Simulation summary

Crystal, Symmetry, System, Method, Remark, Volume [Å³/atom], experiment
YLaNi₄Ga₂, P6̄m2, -, SOGGA, -, 16.6, -
Hg₂Mg₂S₃Se, Pmm2, -, TM, -, 24.8, -
CsAlS₂, C2/c, -, DFT (r2SCAN), doubtful: two programs disagree under PBEsol, 31.3, -
Hf₂ZrVN₂, Pm, -, SevenNet-l3i5 (machine-learned potential), -, 14.3, -
NiPtCu8, P4/m, -0.8% biaxial strain in the (001) plane, PET-MAD-S 1.6 (machine-learned potential), -, 11.7, -
TaPt, P4/nmm, -, MS-B86bl, -, 16.5, -
LaAuS₂, Pnnm, -, hybrid DFT (HSE06), -, 25.8, -
1T-NbTe₂, P3̄m1, at a pressure of 2 GPa, r2SCAN+D3(BJ), -, 25.6, NbTe2 (C2/m) at ambient pressure: volume = 26.20 Å³/atom (diffraction)
HfZrTiSe₆, P312, -, r2SCAN+D3(BJ), -, 24.2, -
HfNbC, R3m, -, SCAN, -, 15.1, -
LaAgOSe, P4/nmm, -, MACE-MPA-0 (machine-learned potential), -, 20.1, -
InMnGaF₆, P312, biaxially strained by -1.5% in the (0001) plane, PET-OMat-S (machine-learned potential), -, 17.1, -
Ca4SeTe3, Cmmm, -, DFT (r2SCAN), -, 31.0, -
ordered Sn₀.₅Ge₀.₅, Pmna, -, hybrid DFT (HSE06), -, 28.7, -
TiV₂Co₆Sn₃, Immm, -, DFT-PBEsol, -, 13.2, -
Ti₂CN₄, P3̄m1, -, MACE-MPA-0 (machine-learned potential), -, 10.7, -
FeSi2, P4/mmm, -2.4% biaxial strain in the (001) plane, DFT (LDA), -, 11.6, unstrained FeSi2 (P4/mmm): volume = 12.88 Å³/atom (diffraction)
Na₃Ta₂BiO₉, P3̄m1, -, SCAN+rVV10, -, 12.7, -
Ba₄MgTe₅, R3̄m, -, DFT-PBEsol, -, 38.2, -
Sn₄BN₃, Pm3̄m, -, hybrid DFT (HSE06), -, 13.7, -
LiYSSe, R3m, -, PBEsol+D3(BJ)+SOC, -, 19.9, -
PbGe₃Si₈, P3m1, -, DFT (LDA), -, 21.3, -
NaBrF₂, P6₃/mmc, -1% strain applied along the [0001] axis, BEEF-vdW, -, 19.4, -
Ti₄AuInC₂, P6̄m2, -, AM05, -, 14.1, -